According to PBEsol, the Hf-Ta-Rh compound HfTa3Rh4 (Cm, no. 8) (+1.6% (001) biaxial strain, out-of-plane dimension fixed) has a frequency of the lowest Γ-point optical mode (negative values denote imaginary frequencies) of 66.45 cm^-1.
At the PET-OMAD-S (machine-learned potential) level, Ti2HfC (P63/mmc) shows a shear modulus (VRH average) of 58.55 GPa, an isotropic Young's modulus in the Voigt–Reuss–Hill (VRH) scheme of 151.2 GPa, an elastic tensor component C11 of 250.2 GPa, an elastic tensor component C12 of 83.97 GPa, an elastic tensor component C13 of 64.11 GPa and an elastic tensor component C33 of 181.8 GPa.
According to HSE06, the Fe-Co-Sn compound Fe2CoSn (F-43m, no. 216) (remark: doubtful: the run may have ended in a false, metastable or unconverged electronic or spin state; without LO-TO splitting) has a highest phonon wavenumber at q = 0 (without LO–TO splitting) of 261 cm^-1.
According to BEEF-vdW, Mo2Si2C (P63/mmc) (on the lattice of Mo2Ga2C) has a mean density of states in a window of roughly ±0.2 eV centred on E_F of 0.619 states/eV per atom.
At the optB88-vdW level, Ti3S5Se (R3, no. 146) (remark: without LO-TO splitting) shows a highest phonon wavenumber at q = 0 (without LO–TO splitting) of 360 cm^-1.
At the PET-OMat-S (machine-learned potential) level, Sr3Mn2O8 (strontium manganese oxide) (R-3m, no. 166) shows an elastic tensor component C44 of 28.39 GPa, a highest Gamma-point phonon wavenumber of the calculated cell of 841.7 cm^-1, a Poisson's ratio (Hill) of 0.319, a polycrystalline longitudinal sound velocity of 5.177 km/s, a transverse acoustic velocity v_T in polycrystalline form of 2.669 km/s and a Debye temperature derived from elastic moduli of 367.1 K.
According to r2SCAN-L, FrPtClF5 (Cm) has a volume of 20.3 A^3/atom.
According to HSE06, Rb2TiCl4Br2 (I4/mmm) (+1.6% biaxial strain in the (001) plane) has a calculated E_g (direct) of 3.119 eV.
According to PBEsol, Cd2InAl3O8 (cadmium indium aluminum oxide) (R-3m, no. 166) has a volume of 11.2 A^3/atom.
At the TM level, Mo3N (P6322) shows a volume of 13.1 A^3/atom.
According to optB88-vdW, In3Y2SbTe6 (Cm) (remark: doubtful: it includes the strain energy of another functional's geometry) has an alloy formation enthalpy from the R3m parent compounds InYTe2 and InSbTe2 of 7.447 meV atom⁻¹.
At the PET-OMat-S (machine-learned potential) level, the Nb-Mn-Ga compound NbMnGa (I4mm, no. 107) shows a frequency of the lowest Γ-point optical mode (negative values denote imaginary frequencies) of 159.8 cm^-1.
Experimentally, unstrained SnSe (Fm-3m) has a volume of 27.27 Å³/atom (diffraction). According to optPBE-vdW, NaCl-type stannous selenide ([111] axis strained uniaxially by -3%) has a volume of 28.1 A^3/atom.
At the r2SCAN level, InGa4BAs6 (P3m1, no. 156) shows a ρ of 5.328 g/cc, a mean nearest-neighbour distance of 2.379 Å, a lattice constant a of 3.964 Å, a c-axis lattice parameter of 19.56 Å and a first-shell ⟨d⟩ at the As site of 2.436 Å.
At the PBEsol level, SnPb2Si (R3m) shows an E_form of 0.35 eV/atom.
At the r2SCAN level, Sc4CN (P2/m) shows a volume of 16.9 A^3/atom.